compound	space group	case	method	remark	result	experiment
Zn3InFeO6	R3m	-	PET-OMat-S (machine-learned potential)	-	bulk modulus 139 GPa	-
Cs<sub>2</sub>LaYO<sub>4</sub> (cesium lanthanum yttrium oxide)	P2/m	-	DFT-HSE06	-	volume 19.7 Å³ per atom	-
intermetallic NiAgCu<sub>6</sub>	Pmm2	+1% equibiaxial strain in (010)	EAM (force field)	-	energy relative to the unstrained cell 1.658 meV/atom; mean in-plane stress, positive in tension 1.970 GPa	-
NiSr<sub>3</sub>N<sub>2</sub>O	P4/mmm	-0.75% equibiaxial strain in (001)	EV93	-	net magnetic moment 0.00 μB per atom	-
Hf<sub>2</sub>VSSe<sub>5</sub>	Cm	-	optB88-vdW	-	density of states within about 0.2 eV of the Fermi level 0.505 states/eV per atom; spin polarisation near the Fermi level 81.13 %; largest spin moment on one atom 1.246 μB	-
SnGe4C	Cm	-1.5% uniaxial strain along [001]	DFT-r2SCAN	-	density of states within about 0.2 eV of the Fermi level 0.088 states/eV per atom; energy relative to the unstrained cell 1.655 meV/atom; uniaxial stress, positive in tension -1.598 GPa	-
BaZn<sub>2</sub>Si (barium zinc silicide)	P6<sub>3</sub>/mmc	-	DFT-r2SCAN	-	density of states within about 0.2 eV of the Fermi level 0.511 states/eV per atom; shear modulus (Hill average) 20.90 GPa; Young's modulus (Hill average) 54.77 GPa; energy relative to the R3m structure 24.46 meV/atom; Poisson's ratio (Hill average) 0.310; longitudinal speed of sound in a polycrystal 3.815 km/s	-
Sc<sub>3</sub>S (scandium sulfide)	Cmcm	-	DFT-r2SCAN	-	lattice constant a 3.526 Å; lattice constant b 10.96 Å; lattice constant c 8.316 Å; density 3.451 g/cm³; mean distance to the nearest neighbour 2.677 Å; shortest distance from Sc to its first shell of neighbours 2.676 Å	-
Pb<sub>2</sub>SiO<sub>4</sub>	Pnma	at p = 5 GPa	DFT-PBEsol	-	volume 13.8 Å³ per atom	Pb2SiO4 (C2) at ambient pressure: volume = 16.01 Å³/atom (diffraction)
Ga<sub>2</sub>TeSe	P-3m1	-	r2SCAN+D3(BJ)	-	formation energy -0.52 eV per atom	-
Sr2BiSbO6	R-3	at 4 GPa	PBEsol+D3	doubtful	hole mass (harmonic mean over directions) 1.224 m_e	-
alpha-ThSi2-type LaSi2	I41/amd	-	DFT-PBEsol	-	density of states within about 0.2 eV of the Fermi level 0.521 states/eV per atom	-
B2PSb	I-42d	-	RPA@r2SCAN	-	formation energy -0.08 eV per atom	-
Hg<sub>3</sub>Mg<sub>3</sub>Se<sub>5</sub>Te	P3m1	-	PET-OMat-S (machine-learned potential)	-	volume 29.8 Å³ per atom	-
V<sub>6</sub>Zn<sub>2</sub>N (vanadium zinc nitride)	P4/mmm	same cell size and shape as Ni<sub>6</sub>Zn<sub>2</sub>N	DFT (LDA)	-	calculated band gap 0.00 eV	-
CuP<sub>2</sub>MoSe<sub>6</sub>	C2/m	-	DFT-HSE06	-	calculated band gap 0.00 eV	-
scotlandite (PbSO<sub>3</sub>)	-	[010]–[100] shear strain: +2.4%	DFT-r2SCAN	-	mean distance to the nearest neighbour 1.741 Å; shortest distance from S to its first shell of neighbours 1.530 Å; longest distance from S to its first shell of neighbours 1.542 Å	-
Hf<sub>4</sub>NbC<sub>5</sub> (hafnium niobium carbide)	I4/m	-	SevenNet-l3i5 (machine-learned potential)	-	volume 12.3 Å³ per atom	-
ZnGa<sub>2</sub>Se<sub>4</sub> (zinc gallium selenide)	Fd-3m	-	GW (G0W0@PBEsol)	-	calculated smallest direct gap 1.365 eV	ZnGa2Se4 (defective stannite, I-42m): band gap = 2.44 eV (single crystal, 0 K, temperature-dependent optical absorption)
TlCdZnAgS<sub>4</sub>	Aem2	-	DFT-PBEsol	doubtful: the gap is so narrow that the bands may be inverted	hole mass (harmonic mean over directions) 0.128 m_e	-
LiReO<sub>4</sub> (lithium rhenium oxide)	I4<sub>1</sub>cd	-	DFT-PBEsol	-	lowest optical phonon at the zone centre (negative if imaginary) 35.70 cm⁻¹; mean electronic relative permittivity 2.724; long-wavelength refractive index (mean over directions) 1.650; birefringence (extraordinary less ordinary index) -0.002	-
C<sub>28</sub>H<sub>26</sub>N<sub>4</sub>S<sub>4</sub>	P-1	at p = 1.5 GPa	r2SCAN+D3(BJ)	without LO-TO splitting	highest zone-center phonon frequency 3127 cm⁻¹	-
ZrNb<sub>3</sub>Se<sub>8</sub> (zirconium niobium selenide)	R-3m	+2.4% equibiaxial strain in (0001)	r2SCAN+rVV10	-	volume 24.4 Å³ per atom	-
MnGa	I-4m2	-	DFT-r2SCAN	not the ground state	density of states within about 0.4 eV of the Fermi level 0.541 states/eV per atom; largest spin moment on one atom 3.243 μB	-